Computed values

Within DFT-PBEsol, NaLiTaNbO6 (space group R3) is found to have a volume of 11.3 Å³/atom.

Ta2NbVO10 (space group Pm) was studied in revPBE, where its volume equals 17.5 Å³/atom.

Within PET-OMAD-S (machine-learned potential), hcp K (space group P63/mmc) is found to have a volume of 71.0 Å³/atom. Experiment gives K (Im-3m) a volume of 72.23 Å³/atom (78 K, diffraction).

ZnCd3Te3Se (space group R3m) was studied in Stillinger-Weber (force field), where its volume equals 30.9 Å³/atom.

Bi4Se4IBr3 (space group Pm) was studied in MS2 (remark: doubtful: it relaxed to a cell whose proportions differ from the given one's by over 8%), where its volume equals 32.3 Å³/atom.

Ge2SSe (space group P2_1/m) was studied in rev-vdW-DF2, where its volume equals 22.2 Å³/atom.

Within PET-MAD-S 1.6 (machine-learned potential), Rb2CdI3Cl (space group Immm) is found to have a volume of 41.0 Å³/atom.

Within DFT-PBEsol, In2Al2P3Sb (space group Amm2) is found to have a volume of 24.8 Å³/atom.

YScInN3 (space group C2/m) was studied in PET-OMat-S (machine-learned potential), where its volume equals 13.2 Å³/atom.

Al3GaP4 (space group P-43m) was studied in PET-MAD-S 1.6+D3(BJ) (machine-learned potential), where its volume equals 20.2 Å³/atom.

Within DFT-PBE, Cs2NaLiSiO4 (space group P1) is found to have a volume of 18.0 Å³/atom.

Within DFT-PBE, TiSiN2O (space group Cc) is found to have a volume of 14.4 Å³/atom.

half-Heusler YNiSb was studied in DFT-PBEsol, where its volume equals 20.6 Å³/atom. In the lab, it shows a volume of 20.96 Å³/atom (diffraction).

Within DFT-PBEsol, In3GaSb2P2 (space group Amm2) is found to have a volume of 28.3 Å³/atom.

Within SevenNet-0 (machine-learned potential), InGaAl2O6 (space group Cm) is found to have a volume of 11.2 Å³/atom.

Ti2Ni2SiGe (space group Pmn2_1) was studied in SevenNet-l3i5 (machine-learned potential), where its volume equals 13.6 Å³/atom.